Computed values

MnO (manganese(II) oxide) (space group #119), +1.5% biaxial strain in the (001) plane by HSEsol → net spin moment 0.00 μB per atom
CoS2 (cobalt disulfide) (space group #205), spins ferromagnetic by PBEsol (remark: doubtful) → net spin moment 0.28 μB per atom [experiment: CoS2 (Pa-3): saturation moment per atom 0.28 μB (bulk, printed per Co atom)]
Al2F9Fe (space group #164), +1% biaxial strain in the (0001) plane by PBE → net spin moment 0.42 μB per atom
Mn3Ni3Sn2 (space group #38), -1.2% biaxial strain in the (001) plane by PBEsol → net spin moment 0.85 μB per atom [experiment: unstrained Ni1.5Mn1.5Sn (alloy, Fm-3m): saturation moment per atom 1 μB (3 K, SQUID M(H) extrapolated from 7 T to zero field)]